Task: estimate the DFT (PBEsol) result for the (001) surface of TaIrSi (space group Pnma) (14.5 Å film).
Answer: surface energy 3.2 J/m²

Task: estimate the DFT (PBEsol) result for V6CrRu5 (space group Immm).
Answer: bulk modulus 273 GPa

Q: What does hybrid DFT (HSE06) give for a substitutional silicon impurity at the gallium site in monoclinic ordered Sc<sub>0.75</sub>Ga<sub>0.25</sub>N (space group C2/m) (sublattice concentration 1/4)?
A: The substitution energy is 0.1 eV.

Task: estimate the WC result for tetragonal Al<sub>2</sub>SiSe (space group I-42d).
Answer: hole mass (harmonic mean over directions) 0.565 m_e, shear modulus (Hill average) 30.69 GPa, Young's modulus (Hill average) 79.11 GPa, elastic constant C11 88.12 GPa, elastic constant C12 51.45 GPa and elastic constant C13 47.45 GPa

Task: estimate the DFT (PBEsol) result for the (001) cubic TiAs surface (space group P2<sub>1</sub>3) (12.5 Å thick film).
Answer: density of states within about 0.4 eV of the Fermi level 0.630 states/eV per atom

Q: What does DFT (r2SCAN) give for the (11-20) rhombohedral La<sub>2</sub>PtAl surface (space group R3m) (6.8 Å thick film)?
A: The density of states within about 0.2 eV of the Fermi level is 0.950 states/eV per atom.

Task: estimate the GAM result for the (001) surface of AgSn2Bi (space group Cmcm) (17.1 Å film) (remark: doubtful: it includes the strain energy of another functional's geometry).
Answer: surface energy 0.4 J/m²

Task: estimate the optB88-vdW result for La substituting for Sc in Sc2AsS (space group R-3m) (1 in 14).
Answer: density of states within about 0.4 eV of the Fermi level 0.418 states/eV per atom

Q: What does hybrid DFT (HSE06) give for the (100) monoclinic Co<sub>3</sub>PtNi<sub>2</sub> surface (space group C2/m) (11.4 Å thick film)?
A: The calculated band gap is 0.0 eV.

Q: What does DFT (r2SCAN) give for a substitutional cadmium impurity at the indium site (site 1 of 3) in orthorhombic In<sub>5</sub>GaSb<sub>6</sub> (space group Pmm2) (sublattice concentration 1/20)?
A: The calculated gap between filled and empty levels is 0.000 eV.

Q: What does WC give for a substitutional manganese impurity at the niobium site in rhombohedral KNbO<sub>3</sub> (sublattice concentration 1/7) (remark: doubtful)?
A: The net spin moment of the cell is 3.924 μB.

Q: What does DFT (LDA) give for a substitutional selenium impurity at the silicon site in MgSiO<sub>3</sub> post-perovskite (with 25% selenium)?
A: The calculated widest gap near the Fermi level is 2.160 eV and the calculated gap between filled and empty levels is 2.160 eV.
When undoped MgSiO3 (enstatite, Pbca) is measured, the band gap is 8.8 eV (300 K, normal-incidence specular reflectance).

Q: What does DFT (PBEsol) give for tetragonal Cu<sub>4</sub>Zn<sub>5</sub> (space group I4/mmm)?
A: The density of states within about 0.4 eV of the Fermi level is 0.237 states/eV per atom.

Q: What does DFT (PBEsol) give for cubic PdNi<sub>4</sub>S<sub>8</sub> (space group F-43m)?
A: The bulk modulus is 86 GPa.

Q: What does DFT (PBEsol) give for a substitutional iron impurity at the aluminum site in tetragonal NiAl<sub>2</sub>O<sub>4</sub> (space group I4<sub>1</sub>/amd) (sublattice concentration 1/8)?
A: The lattice constant a is 5.699 Å, the lattice constant c is 8.061 Å, the mean distance from the doped site to its 6 nearest neighbours is 1.907 Å and the change in volume per atom is -0.328 %.

Q: What does DFT (r2SCAN) give for the (101) surface of Pt3Ga (space group I4/mcm) (6.7 Å film)?
A: The surface energy is 1.6 J/m².

Task: estimate the hybrid DFT (HSE06) result for the (11-20) WC-type ZrSe surface (space group P-6m2) (10.6 Å thick film).
Answer: work function 3.3 eV

Q: What does DFT (PBEsol) give for cubic AsSe (space group Fm-3m)?
A: The volume is 21 Å³ per atom.
Measurements on AsSe (P21/c) find a volume of 26.63 Å³/atom (diffraction).

Q: What does DFT (LDA) give for cubic ordered W<sub>0.25</sub>Mo<sub>0.75</sub> (space group Fm-3m)?
A: The reflectance at 589 nm is 57.78 %, the refractive index at 589 nm is 4.394, the extinction coefficient at 589 nm is 3.541, the refractive index at 193 nm is 0.817 and the extinction coefficient at 193 nm is 3.055.

Task: estimate the r2SCAN+rVV10 result for a neutral N vacancy in Ti2GeN (space group R-3m) (28-atom cell).
Answer: density of states within about 0.4 eV of the Fermi level 0.640 states/eV per atom

Task: estimate the DFT (r2SCAN) result for a 2D form of monoclinic NbW<sub>2</sub>MoS<sub>8</sub> (space group Pm) (thickness of 2 layers).
Answer: work function 6.0 eV

Task: estimate the SevenNet-0 (machine-learned potential) result for trigonal HfSeTe (space group P-3m1) (remark: doubtful: it includes the strain energy of another functional's geometry).
Answer: formation energy -1.1 eV per atom

Q: What does DFT (r2SCAN) give for the (010) surface of MgCdZn3Te5 (space group Imm2) (8.8 Å film)?
A: The electron affinity is 3.3 eV.

Q: What does rev-vdW-DF2 give for monoclinic In<sub>4</sub>GaAlSb<sub>6</sub> (space group C2) (remark: doubtful: it includes the strain energy of another functional's geometry)?
A: The formation energy is 0.0 eV per atom.